crystal	symmetry	system	measured	functional	remark	result
Ga3InMg4Zn8	#2	-	-	PET-OMAD-S (machine-learned potential)	-	mean atomic volume 17.0 A^3/atom
PbCo2F6	P-31m	-	-	AM05	-	max. atomic spin moment ms 2.632 μ_B
MgY2Zn3Cd	Cm	-	-	DFT-r2SCAN	-	bulk elastic modulus 66 GPa
Al4Cu2Ni	#139	neutral Ni(Al) defect, 28-atom cell	-	DFT-r2SCAN	-	mean outward displacement of first-shell atoms from the defect site 0.032 Å; maximum atomic displacement in the host lattice 0.148 Å
Ca3Ir2Sr2	#2	-	-	SOGGA11	-	electronic density of states near the Fermi level (within about 0.4 eV) 0.495 states/eV per atom
ScAlN2	Pm	-	-	DFT-r2SCAN	-	length of lattice vector a 5.812 Å; length of lattice vector b 3.321 Å; lattice constant c 10.15 Å
orthorhombic GaLaO3	#62	-	band gap 4.4 eV	B1WC	-	calculated largest Eg near the Fermi energy 5.191 eV; calculated HOMO-LUMO gap 5.191 eV
rhombohedral Bi2Te3	-	Ta(Bi) defect, 1 in 14	-	DFT-PBEsol	doubtful: it includes the strain energy of another functional's geometry	substitutional energy 0.86 eV